Simulation summary

r2SCAN+rVV10 run on PdTeS in Cc finished: mean atomic volume = 21.4 Å^3/atom
DFT-r2SCAN run on ScNiP in P-62m finished: mean atomic volume = 13.9 Å^3/atom
r2SCAN+rVV10 run on Sb2As2Se5I2 in C2 finished: mean atomic volume = 30.4 Å^3/atom
DFT-r2SCAN run on Mo2CH in P4/mmm finished: mean atomic volume = 9.6 Å^3/atom
DFT-r2SCAN run on NaMg3In2 in P4/mmm finished: mean atomic volume = 23.8 Å^3/atom
r2SCAN+rVV10 run on Ge2SbTe3Cl in R3m finished: mean atomic volume = 28.4 Å^3/atom
r2SCAN+rVV10 run on BaMgAs2O7 in P-1 finished: mean atomic volume = 13.2 Å^3/atom
DFT-r2SCAN run on Sr4Ni2Ge in P-3m1 finished: mean atomic volume = 34.1 Å^3/atom
r2SCAN+rVV10 run on CsPd5BiS2 in Amm2 finished: mean atomic volume = 21.3 Å^3/atom
r2SCAN+rVV10 run on Li2ZnCl4 in Pmn21 finished: mean atomic volume = 22.3 Å^3/atom [expt.: Li2ZnCl4 (Fd-3m): volume 19.77 Å³/atom (diffraction)]
DFT-PBE run on TiNi2Be in Fm-3m finished: mean atomic volume = 11.4 Å^3/atom
r2SCAN+rVV10 run on Ag3CuI3Br in R3m finished: mean atomic volume = 31.2 Å^3/atom
DFT-r2SCAN run on Cs2ThO3 (cesium thorate) in C2/m finished: mean atomic volume = 22.4 Å^3/atom
DFT-r2SCAN run on LiPtCd2 in Fm-3m finished: mean atomic volume = 17.1 Å^3/atom
DFT-r2SCAN run on BaIrGaGe2 in Imm2 finished: mean atomic volume = 21.6 Å^3/atom
r2SCAN+rVV10 run on rock-salt SnTe in Fm-3m finished: mean atomic volume = 31.7 Å^3/atom [expt.: volume 31.11 Å³/atom (diffraction)]
DFT-r2SCAN run on AgGeTaO5 in C2/c finished: mean atomic volume = 13.2 Å^3/atom
DFT-r2SCAN run on Au2InGa2 in P63/mmc finished: mean atomic volume = 20.2 Å^3/atom
DFT-r2SCAN run on Li2NpS3 in Cmmm finished: mean atomic volume = 21.6 Å^3/atom
r2SCAN+rVV10 run on BeS (beryllium sulphide) in P6_3mc finished: mean atomic volume = 14.3 Å^3/atom
DFT-r2SCAN run on Er2Pd6B in Fm-3m finished: mean atomic volume = 15.9 Å^3/atom
DFT-r2SCAN run on CuSi2P2 in I4_1/amd finished: mean atomic volume = 18.1 Å^3/atom
r2SCAN+D4 run on AgNO3·H2O in P1 finished: mean atomic volume = 11.0 Å^3/atom
r2SCAN+rVV10 run on BaHf2SnO6 in R3m finished: mean atomic volume = 14.4 Å^3/atom
DFT-r2SCAN run on Hf(CN2)2 (hafnium carbodiimide) in Pbcn finished: mean atomic volume = 16.2 Å^3/atom
DFT-r2SCAN run on Tl2Te3 (dithallium tritelluride) in Immm finished: mean atomic volume = 35.3 Å^3/atom [expt.: Tl2Te3 (Cc): volume 32.91 Å³/atom (diffraction)]
DFT-r2SCAN run on NaAu4Hg in F-43m finished: mean atomic volume = 20.0 Å^3/atom
DFT-r2SCAN run on Cs2GeF6 (cesium hexafluorogermanate) in Fm-3m finished: mean atomic volume = 20.1 Å^3/atom [expt.: volume 20.18 Å³/atom (diffraction)]
DFT-HSE06 run on BaHgAsH in P3m1 finished: mean atomic volume = 23.2 Å^3/atom
r2SCAN+rVV10 run on Ac2Al2I in P-3m1 finished: mean atomic volume = 35.3 Å^3/atom
DFT-PBEsol run on Li3AlF6 (trilithium hexafluoroaluminate) in R3 finished: mean atomic volume = 9.3 Å^3/atom
rev-vdW-DF2 run on PdBrF in P2_1 finished: mean atomic volume = 20.4 Å^3/atom